Calculated properties

| compound | space group | system | theory | remark | result | observed |
|---|---|---|---|---|---|---|
| Ge3C | #164 | - | HSE12s | - | electronic density of states near the Fermi level (within about 0.2 eV) 0.118 states/eV per atom; GH 68.39 GPa; Young's modulus (Voigt–Reuss–Hill average) 167.9 GPa; elastic stiffness c11 177.8 GPa; elastic stiffness c12 59.54 GPa; elastic stiffness c13 44.64 GPa | - |
| RbNaTeCl6 | #149 | -3.6% uniaxial strain along [1-100], other dimensions held | GGA-PBEsol | - | strain energy 2.560 meV per atom; longitudinal stress in uniaxial tension (+) or compression (−) -0.704 GPa | - |
| La3Y | #221 | - | GGA-PBEsol | - | compression modulus 32 GPa | - |
| W3VC2N2 | #166 | - | LDA | doubtful: it includes the strain energy of another functional's geometry | heat of formation -0.41 eV per atom | - |
| Sr2AlBiO6 | I4/m | - | GGA-PBEsol | doubtful | directionally averaged hole effective mass (harmonic mean) 1.664 m0 | - |
| CoSi | #71 | - | GFN1-xTB (tight binding) | - | average volume per atom 12.5 A^3/atom | - |
| ScZn2 | #189 | - | r²SCAN+D3(BJ)-ATM | - | electronic density of states near the Fermi level (within about 0.4 eV) 0.473 states/eV per atom; ΔE relative to P6/mmm 16.63 meV per atom | - |
| ordered Ge0.25Si0.75 | #115 | at 2 GPa | GFN1-xTB (tight binding) | doubtful: the gap is so narrow that the bands may be crossed or inverted | computed Eg (direct) 0.340 eV | - |
| BaCaLa2Ir | P4/mmm | - | HSE06 | doubtful: it includes the strain energy of another functional's geometry | heat of formation -0.36 eV per atom | - |
| HgSb2F8 | #12 | - | r²SCAN | - | directionally averaged hole effective mass (harmonic mean) 1.852 m0; Γ-point frequency of the computational cell's topmost phonon branch 539.6 cm^-1 | - |
| Cs2Pt3Se4 | #69 | - | HSE06 | - | volumetric mass density 7.028 g/cm³; mean nearest-neighbour (NN) spacing 2.768 Å; cell length a 6.686 Å; unit-cell parameter b 11.39 Å; c-axis length 14.48 Å; average distance from the Pt site to its 4 nearest neighbors 2.466 Å | - |
| WMo2Pt | #40 | - | EAM (force field) | - | compression modulus 290 GPa | - |
| Zr5TaIr2 | P-4m2 | - | r²SCAN | - | volumetric mass density 11.04 g/cm³; mean nearest-neighbour (NN) spacing 2.728 Å; cell length a 5.368 Å; c-axis length 5.334 Å; average distance from the Zr site to its 14 nearest neighbors 3.115 Å | - |
| ordered Zn0.5Cd0.5Cl2 | #17 | - | r²SCAN | - | volumetric mass density 3.156 g/cm³; mean nearest-neighbour (NN) spacing 2.347 Å; unit-cell parameter b 10.98 Å; average distance from the Cl site to its 2 nearest neighbors 2.382 Å | - |
| BiAlTe3 | #11 | - | SOGGA | - | average volume per atom 35.4 A^3/atom | - |
| CuBi2CrO6 | #12 | - | r²SCAN+rVV10 | - | electronic density of states near the Fermi level (within about 0.4 eV) 0.247 states/eV per atom; spin polarization near the Fermi level 96.02 %; highest spin magnetic moment among all atomic sites 1.976 μB | - |
| Cd4Mg2STe5 | P3m1 | - | PET-OMAD-S (machine-learned potential) | - | heat of formation -0.58 eV per atom | - |
| PbSi7 | #35 | - | GFN1-xTB (tight binding) | - | electronic density of states near the Fermi level (within about 0.2 eV) 0.241 states/eV per atom | - |
| CdAgRhH6 | #216 | - | r²SCAN | - | electron band mass 0.60 m0 | - |
| Zr2GaC | #160 | - | PET-MAD-S 1.6 (machine-learned potential) | - | lowest zone-center optical phonon frequency (negative if imaginary) 99.68 cm^-1 | - |
| Y2AsTe | R3m | - | HSE06 | - | electronic density of states near the Fermi level (within about 0.2 eV) 0.445 states/eV per atom; average electron speed at the Fermi level 4.439 10⁵ m/s | - |
| Ti6BSi2 | #189 | - | r²SCAN+rVV10 | - | heat of formation -0.72 eV per atom | - |
| Ni3Zn3Si | R-3m | - | GGA-PBEsol | without LO-TO splitting | maximum zone-center phonon frequency (no LO-TO splitting) 317 cm^-1 | - |
| ScCuSnS3 | Ama2 | - | r²SCANh+SOC | - | computed Eg (direct) 1.972 eV | - |
| InGaAl2SbAs3 | #8 | - | MACE-MPA-0 (machine-learned potential) | - | Debye characteristic temperature from elastic data 258.8 K | - |
| Au2CuAl | #123 | - | GGA-PBEsol | - | (ρλ)_avg over directions 8.793 10⁻¹⁶ Ω m²; resistivity–mean free path product in the basal plane 8.530 10⁻¹⁶ Ω m²; ρ × λ parallel to the c axis 9.370 10⁻¹⁶ Ω m²; Voigt-Reuss-Hill Poisson ratio ν_VRH 0.412; aggregate compressional wave velocity VP 3.831 km/s; S-wave velocity of the polycrystalline material 1.481 km/s | - |
| Hg7S2Se2Te3 | #160 | - | PBEsol+D3(BJ) | - | computed band gap 0.00 eV | - |
| AlGa2B6 | #166 | - | r²SCAN-L | - | electronic density of states near the Fermi level (within about 0.4 eV) 0.144 states/eV per atom; ΔH_mix relative to AlB2 (P6/mmm) and GaB2 (P6/mmm) 17.31 meV per atom | - |
| BaCaGe4O10 | #1 | - | RS-DDH | - | computed band gap 5.13 eV | - |
| GaAl3N4 | P-43m | -0.75% biaxial strain in the (001) plane | evGW0@r²SCAN | - | computed Eg (direct) 5.069 eV | Al0.75Ga0.25N (alloy, wurtzite, P63mc): band gap = 5.25 eV (film, 300 K, deep-UV photoluminescence) |
| MgYCu4 | #216 | - | WC | - | computed band gap 0.00 eV | - |
| KAg3ZrSe4 | P-43m | -0.8% uniaxial strain along [110] | GGA-PBEsol | without LO-TO splitting | maximum zone-center phonon frequency (no LO-TO splitting) 288 cm^-1 | - |